{"compound": "NbS", "space_group": "P-6m2", "system": "+1.5% uniaxial strain along [1-100]", "method": "LDA (VWN)", "theoretical E_gap [eV]": 0.00}
{"compound": "Sc2VPO8", "space_group": "I-4m2", "system": "at p = 1.5 GPa", "lab value": "ScV0.5P0.5O4 (alloy, I41/amd) at ambient pressure: band gap = 3.46 eV (295 K, diffuse reflectance)", "method": "r²SCAN", "theoretical E_gap [eV]": 3.18}
{"compound": "SnInBiTe4", "system": "sheet, +3% uniaxial strain along a shortest lattice vector, other dimensions held", "method": "AM05", "remark": "doubtful", "ionization potential (IP) [eV]": 5.07}
{"compound": "MnFe2Pt2Co5", "space_group": "P4mm", "method": "GGA-PBEsol", "magnetic moment per atom [μB per atom]": 1.69}
{"compound": "ScPdLiAl", "space_group": "F-43m", "system": "in the unit cell of ScNiLiAl", "method": "r²SCAN", "mean distance to the closest neighbouring atom [Å]": 2.663, "mean distance between the palladium site and the 8 closest atoms [Å]": 2.663}
{"compound": "ordered In0.5Ga1.5O3", "space_group": "Cm", "method": "GGA-PBEsol", "electron effective mass m* [m_0]": 0.22}
{"compound": "Co3CuNi4", "space_group": "Cm", "system": "-1.5% (001) biaxial strain", "method": "r²SCAN", "longest Co–neighbour distance in the first coordination sphere [Å]": 2.509, "εzz (z normal to the (001) plane) [%]": 1.039}
{"compound": "Pb4Zn4Se2Te3S3", "space_group": "Pm", "method": "GGA-PBEsol", "E_f [eV/atom]": -0.38}
{"compound": "C20H20S2", "space_group": "P-1", "system": "at p = 0.5 GPa", "method": "HSE06+D3", "longest C–neighbour distance in the first coordination sphere [Å]": 1.499, "ΔV/V [%]": -4.760}
{"compound": "C8H8OSe2", "space_group": "P-1", "system": "at p = 1 GPa", "method": "r²SCAN+rVV10", "mean atomic volume [Å3/atom]": 10.0}
{"compound": "MnVSe3", "space_group": "P21/m", "method": "TM", "N(E) within ~0.2 eV of EF [states/eV per atom]": 0.393, "maximum site-projected spin moment [μ_B]": 3.498}
{"compound": "CdSnMg2O4", "space_group": "Pmm2", "method": "MS0", "median of the energy distribution of optical transitions [eV]": 4.457}
{"compound": "SrCa2Cr3Ni3P6", "space_group": "F222", "system": "at p = 6 GPa", "method": "mTASK", "N(E) within ~0.4 eV of EF [states/eV per atom]": 0.469}
{"compound": "ScTa2Ga4", "space_group": "I4/mmm", "method": "DFT-LDA", "N(E) within ~0.2 eV of EF [states/eV per atom]": 0.400}
{"compound": "VHg5Ag2", "space_group": "I4/mmm", "method": "HSEsol", "N(E) within ~0.2 eV of EF [states/eV per atom]": 0.270, "near-EF spin polarization [%]": -13.13, "maximum site-projected spin moment [μ_B]": 3.171}
{"compound": "AlAuB4", "space_group": "P6/mmm", "system": "at p = 12 GPa", "method": "r²SCAN", "lattice parameter a [Å]": 2.987, "lattice parameter c [Å]": 6.969, "calculated density [g/cm³]": 8.238, "mean distance to the closest neighbouring atom [Å]": 1.969, "minimum first-shell distance around Al [Å]": 2.278, "longest Al–neighbour distance in the first coordination sphere [Å]": 2.278}